Calculated properties

Compound & Symmetry & Case & Method & Remark & Result & expt. \\
\hline
AuScCl4 (gold scandium chloride) & C2/m & - & PBE & doubtful & electron effective mass m* 1.27 m_e & - \\
Janus SnSSe & P3m1 & +0.75% biaxial strain in the (0001) plane & PET-MAD-S 1.6+D3(BJ) (machine-learned potential) & - & softest optical mode frequency at q = 0 (negative if unstable) 141.0 cm^-1 & - \\
Fe-Co-Ni compound Fe6CoNi5 & P4/mmm & +3% biaxial strain in the (001) plane, other dimensions held & MEAM (force field) & - & E_strain 24.25 meV atom⁻¹; half-trace of the in-plane stress tensor (compression negative) 10.35 GPa & - \\
SiO2 & I41/amd & - & SCAN & doubtful: it includes the strain energy of another functional's geometry & energy difference ΔE with respect to the C2221 phase 191.3 meV atom⁻¹ & - \\
PAsO4 & Pnma & -2% biaxial strain in the (100) plane & rev-vdW-DF2 & - & volume 12.3 A^3/atom & unstrained PAsO4 (Pnma): volume = 12.71 Å³/atom (diffraction) \\
IrMnCoSi (iridium manganese cobalt silicide) & F-43m & - & MACE-MPA-0 (machine-learned potential) & - & vL (polycrystal) 5.360 km s⁻¹; vt (polycrystal) 2.494 km s⁻¹; θD from elastic constants 360.4 K & - \\
Nb-Mo-Pt compound NbMoPt6 & P-6m2 & - & PBEsol & - & volume 15.2 A^3/atom & - \\
AuBi3 & Pm-3m & - & PBEsol & doubtful & density of states N(E) averaged over approximately EF ± 0.2 eV 0.538 states/eV per atom; average vF 5.773 10⁵ m/s; energy difference ΔE with respect to the Fm-3m phase -7.21 meV atom⁻¹ & - \\
3C-AlN & - & -2% biaxial strain in the (111) plane & WC & - & calculated Eg^dir 4.235 eV & AlN (F-43m): smallest direct gap = 5.93 eV (film, spectroscopic ellipsometry) \\
SmTe (samarium telluride) & P63/mmc & started as wurtzite & PET-OMat-S (machine-learned potential) & - & formation energy -1.16 eV/atom & - \\
Fe4CoPd & Pm & - & PET-OMat-S (machine-learned potential) & without LO-TO splitting & highest-frequency Γ mode without LO–TO splitting 287 cm^-1 & - \\
ordered Sc0.75In0.25N & P4/mmm & +1% uniaxial strain along [100] & PBEsol & - & softest optical mode frequency at q = 0 (negative if unstable) 118.9 cm^-1 & - \\
CdZnSe2 & R3m & - & PBE & without LO-TO splitting & highest-frequency Γ mode without LO–TO splitting 198 cm^-1 & - \\
In5BN6 & P31m & - & PET-OMat-S+D3(BJ) (machine-learned potential) & - & softest optical mode frequency at q = 0 (negative if unstable) 94.51 cm^-1 & - \\
MoRu & P-6m2 & at 5 GPa & PET-OMat-S (machine-learned potential) & - & softest optical mode frequency at q = 0 (negative if unstable) 130.6 cm^-1 & - \\
Bi2Pd & I4/mmm & - & LDA & - & softest optical mode frequency at q = 0 (negative if unstable) 44.62 cm^-1 & - \\
W3MoO12 & P4/mmm & -3% uniaxial strain along [100] & r²SCAN & - & calculated Eg^dir 0.626 eV & - \\
RhS2 (rhodium sulfide) & Pnnm & - & SCAN & - & density of states N(E) averaged over approximately EF ± 0.2 eV 0.729 states/eV per atom & - \\
ordered AgCuCl1.5Br0.5 & Pmm2 & - & PBE & - & formation energy -0.32 eV/atom & - \\
Fe-Mn-Zn compound FeMn3Zn4 & P4/mmm & - & PBEsol & - & volume 12.5 A^3/atom & - \\
ordered Hg0.5Cd0.5O & R3m & - & PBEsol & - & softest optical mode frequency at q = 0 (negative if unstable) 20.70 cm^-1 & - \\
ordered Ge0.5Si0.5O2 & C2 & C2 order with 38% unlike pairs & MACE-MPA-0 (machine-learned potential) & - & volume 16.5 A^3/atom & - \\
BaGeBr4 & P4/nmm & - & r²SCAN+rVV10 & - & electron effective mass m* 0.40 m_e & - \\
BaO6BrCl & Cc & +1.6% biaxial strain in the (010) plane & PBEsol & doubtful & electron effective mass m* 1.79 m_e & - \\
Gd10RuAl3 & P63/mmc & - & PBE+U & - & lattice constant a 9.688 Å; unit-cell edge length c 9.727 Å & a = 9.59, c = 9.65 Å (X-ray diffraction) \\
Ta2WGe6 (tantalum tungsten germanide) & C222 & -3% uniaxial strain along [100] & LDA & - & density of states N(E) averaged over approximately EF ± 0.2 eV 0.323 states/eV per atom & - \\
wurtzite InSb & P63mc & -1% biaxial strain in the (0001) plane & LDA & - & volume 33.5 A^3/atom & unstrained InSb (F-43m): volume = 33.85 Å³/atom (diffraction) \\
ordered MoSe0.5Te1.5 & - & 2D sheet, +0.5% uniaxial strain along a shortest lattice vector & PBE & - & lattice constant a 3.504 Å; unit-cell edge length b 6.027 Å; average distance from each atom to its closest neighbor 2.638 Å; thickness between the outermost atoms 3.683 Å; smallest first-neighbour distance of tellurium 2.721 Å; maximum first-shell bond length around tellurium 2.735 Å & - \\
TiBi2S6 (titanium bismuth sulfide) & Fdd2 & -1.5% biaxial strain in the (001) plane & LDA & - & E_strain 1.430 meV atom⁻¹; half-trace of the in-plane stress tensor (compression negative) -0.549 GPa & - \\
TaNbO5 (tantalum niobium oxide) & Pmn21 & - & LDA & - & calculated bandgap 1.74 eV & - \\
Cd2BeS3 & P3m1 & - & vdW-DF-cx & - & electron effective mass m* 0.18 m_e & - \\
Co2Ni3Si10 (cobalt nickel silicide) & Immm & - & r²SCAN & - & maximum first-shell bond length around cobalt 2.307 Å & - \\